Computed values

Q: What does DFT-PBEsol give for Cd substituting for Al (site 1 of 2) in ScIn2Al2N5 [R3m] (16.7% Cd)?
A: The cell parameter a is 3.363 angstrom, the cell parameter along the c axis is 41.44 angstrom, the average bond length at the dopant site (4 nearest neighbors) is 2.259 angstrom and the change in average atomic volume is 2.610 %.

Task: estimate the PW91 result for Se(P) in wurtzite aluminum phosphide (1 in every 18 substituted) (remark: doubtful: it includes the strain energy of another functional's geometry).
Answer: substitution energy 0.76 eV

Task: estimate the DFT (LDA) result for ZrSnO4 [P-3m1].
Answer: theoretical largest gap near EF 2.093 eV and theoretical gap between the highest occupied and lowest unoccupied levels 2.093 eV

Q: What does DFT-PBE give for a (100)-oriented film of TiNiSi2 (film thickness ~8 Å, plane indexed on the ordered lattice)?
A: The DOS near EF (about ±0.2 eV) is 0.451 states/eV per atom.

Task: estimate the MACE-MPA-0+D3(BJ) (machine-learned potential) result for AlGa5N6 [P31m].
Answer: enthalpy of formation -0.79 eV atom⁻¹

Q: What does DFT-PBE give for a PtPdSi2(010) slab [P21/m] (3.6 Å thick film)?
A: The avg. NN distance rNN is 2.429 angstrom, the slab thickness between the outermost nuclei is 2.571 angstrom and the separation of the closest pair of atoms is 2.419 angstrom.

Task: estimate the HSE06@PBE result for C(N) (site 4 of 4) in Mg2SnGeN4 [Pc] (12.5% C-doped) (remark: doubtful).
Answer: theoretical largest gap near EF 1.397 eV

Q: What does DFT-PBEsol give for diruthenium phosphide (Ru2P) [Fm-3m]?
A: The enthalpy of formation is -0.33 eV atom⁻¹.

Task: estimate the DFT-PBE result for a diamond cubic tin(110) slab (H-capped slab of thickness 7.0 Å).
Answer: E_surf with the bulk solid and H2 molecules as reference states 0.445 J m⁻²

Task: estimate the DFT (LDA) result for YLuZn17 [R3m] (remark: doubtful: it includes the strain energy of another functional's geometry).
Answer: mixing enthalpy with respect to R-3m Y2Zn17 and R-3m Lu2Zn17 0.113 meV atom⁻¹

Task: estimate the DFT-PBE result for a zinc blende cadmium telluride(110) slab [F-43m] (9.2 Å thick film).
Answer: valence band maximum below the vacuum level 5.22 eV
As measured, it has an ionisation energy of 5.78 eV ((110) face).

Q: What does DFT-PBEsol give for Cs substituting for Ba (site 1 of 2) in Ba2SrTi3O9 [Amm2] (1 in 4)?
A: The cell parameter a is 3.915 angstrom, the cell length b is 5.748 angstrom, the cell parameter along the c axis is 17.20 angstrom, the average bond length at the dopant site (12 nearest neighbors) is 2.921 angstrom and the change in average atomic volume is 3.075 %.